First-principles data

crystal  lab value  functional  atomic volume [Å3/atom]
double perovskite Ba2NaOsO6  volume 14.23 Å³/atom (diffraction)  SevenNet-0 (machine-learned potential)  15